DFT results

orthorhombic W2RuPt [Pmmm] by PBEsol+DMFT => largest long-lived d-shell local moment in the paramagnetic state 0.037 μ_B, maximum short-time (τ = 0) d-shell moment 1.515 μ_B, quasiparticle mass enhancement 1.034
rhombohedral HfTiCN [R3m], external pressure of 7.5 GPa by r²SCAN => lowest ω_opt(Γ) (< 0 if imaginary) 186.8 cm⁻¹
α-B, external pressure of 5 GPa by AM05 => calculated minimum direct band gap 1.779 eV; vs experimental value: B (amorphous): smallest direct gap 1.38 eV (film, from spectral dependence of imaginary permittivity, optical constants)
CsCl-type RhIn [Pm-3m], -0.8% biaxial strain in the (110) plane by PET-OMat-S (machine-learned potential) => cell volume per atom 16.8 Å³ per atom; vs experimental value: unstrained RhIn (Pm-3m): volume 16.32 Å³/atom (diffraction)
cubic TiRe2Mo [Fm-3m] by r²SCAN => electron-phonon coupling strength λ 0.192, electronic mean free path ℓ at 300 K 19.85 nm
monoclinic MgZn4HgSe4Te2 [Cm] by r²SCAN => harmonic mean of the directional hole effective masses 0.268 m_e, max. Γ phonon freq. (computed cell) 257.8 cm⁻¹, mixing enthalpy with respect to P31m MgZn5Se4Te2 and P31m MgHg5Se4Te2 5.595 meV atom⁻¹
cubic Ba2InAsO6 [Fm-3m] by GGA-PBEsol => polycrystalline P-wave velocity 6.140 km s⁻¹, S-wave velocity of the polycrystalline material 3.571 km s⁻¹, Debye temperature from elastic constants 501.0 K
NaZnSb [P-6m2] by PET-MAD-S 1.6 (machine-learned potential) => E_form -0.39 eV per atom
CsCO3 [R-3c] by DFT-LDA (remark: without LO-TO splitting) => highest-frequency Γ mode without LO–TO splitting 1474 cm⁻¹
rhombohedral MgCd2Zn2O5 [R3m] by GGA-PBEsol (remark: doubtful: the gap is so narrow that the bands may be inverted) => electron effective mass m* 0.09 m_e
tetragonal RbCaH2F [P4/mmm] by GGA-PBEsol => Debye temperature from elastic constants 364.1 K
trigonal K3Ta2BiO9 [P-3m1] by GGA-PBEsol => lowest ω_opt(Γ) (< 0 if imaginary) 130.3 cm⁻¹, average high-frequency dielectric constant 5.537, directionally averaged long-wavelength refractive index 2.353, optical birefringence (extraordinary minus ordinary) -0.010
monoclinic TeS2 [C2] by HISS => calculated band gap 2.21 eV
tetragonal V2Al [I4/mmm] by rev-vdW-DF2 => calculated band gap 0.00 eV
orthorhombic Zn3TeO2 [Cmc21] by GGA-PBEsol => harmonic mean of the directional hole effective masses 0.694 m_e, Voigt–Reuss–Hill shear modulus 30.49 GPa, Hill Young's modulus EH 83.04 GPa, max. Γ phonon freq. (computed cell) 470.2 cm⁻¹, mixing enthalpy with respect to P63mc ZnO and P63mc ZnTe 123.1 meV atom⁻¹, νH 0.362
orthorhombic Y5SbP4 [Immm] by r²SCAN => cell volume per atom 24.3 Å³ per atom